cubic Na3PSe4 (I-43m) was studied in r²SCAN, where its mass density equals 3.54 g cm⁻³, its decomposition energy (negative if stable) equals -21 meV per atom and its E_coh per atom equals 3.00 eV/atom.
AuI2Br (P-1) was studied in r2SCAN+D4, where its formation enthalpy equals -0.1 eV/atom.
In experiments on InTlTe2 (I4/mcm), the band gap is 0.86 eV (indirect). Within HSE06, tetragonal InTlTe2 (No. 140) is found to have a theoretical band gap of 1.1 eV.
InRbCs2Cl6 (No. 225) was studied in r2SCAN+rVV10, where its mass density equals 3.32 g cm⁻³, its decomposition energy (negative if stable) equals 29 meV per atom and its E_coh per atom equals 3.32 eV/atom.
Within PBE, RbMnVS4 (I-4) is found to have a magnetic moment per atom of 0.0 μ_B/atom.
Within r²SCAN, Nb3CuS6 (No. 156) is found to have a mean atomic volume of 19 Å3/atom.
Within r2SCAN+rVV10, LuLi6Sb3 (No. 166) is found to have a formation enthalpy of -0.8 eV/atom.
CaSb2 (P4/nmm) was studied in r²SCAN, where its magnetic moment per atom equals 0.0 μ_B/atom.
CrKAs (No. 129) was studied in r²SCAN, where its highest magnetic moment on any atom equals 3.37 μ_B, its μ_0M_s equals 0.00 T, its abs(P(EF)) equals 0.0 % and its E(lowest non-FM order) − E(FM) equals -9 meV per magnetic atom.
Within r2SCAN+rVV10, CsAgF5 (P21) is found to have a mean atomic volume of 17 Å3/atom.
InHgCuI6 (No. 5) was studied in r2SCAN+rVV10, where its mass density equals 4.84 g cm⁻³ and its E_coh per atom equals 2.19 eV/atom.
MoVSr2O6 (No. 225) was studied in r²SCAN, where its theoretical band gap equals 0.0 eV.
Fe2Li4K3S6 (No. 12) was studied in r²SCAN, where its highest magnetic moment on any atom equals 3.46 μ_B, its μ_0M_s equals 0.00 T and its E(lowest non-FM order) − E(FM) equals -11 meV per magnetic atom.
Within r²SCAN, MnCoAs (P-62m) is found to have a highest magnetic moment on any atom of 3.67 μ_B, a μ_0M_s of 1.27 T, an abs(P(EF)) of 5 % and an E(lowest non-FM order) − E(FM) of 9.5 meV per magnetic atom.
UCuCa2O6 (No. 10) was studied in r2SCAN+U, where its theoretical direct band gap equals 0.60 eV.
WLiKCl6 (No. 47) was studied in r2SCAN+rVV10, where its mass density equals 3.07 g cm⁻³, its decomposition energy (negative if stable) equals 167 meV per atom and its E_coh per atom equals 3.55 eV/atom.
La2O2I (P4/nmm) (compare: mixture) was studied in PBE, where its Eg (PBE) equals 0.00 eV.
Experimentally, Bi2O3 (alpha, monoclinic, P21/c) has a bulk modulus of 85.4 GPa (powder, 300 K, high-pressure synchrotron XRD). epsilon-Bi2O3 was studied in r2SCAN+rVV10, where its B0 equals 36 GPa.
Bi2O5SCl2 (No. 15) was studied in r²SCAN, where its mean atomic volume equals 18 Å3/atom.
Within PBEsol, Be5LiH11 (No. 20) is found to have a mean atomic volume of 8 Å3/atom.
Within r2SCAN+U, alpha-NaMnO2 (C2/m) is found to have a G of 70 GPa and an elastic modulus (E) of 172 GPa.
FePbSbBr7 (No. 2) was studied in r2SCAN+rVV10, where its mass density equals 4.97 g cm⁻³, its decomposition energy (negative if stable) equals 49 meV per atom and its E_coh per atom equals 2.86 eV/atom.
Within r²SCAN, PdNi (No. 166) is found to have a formation enthalpy of 0.1 eV/atom.
Within HSE06, NaYCdO3 (C2/m) is found to have a theoretical direct band gap of 3.75 eV.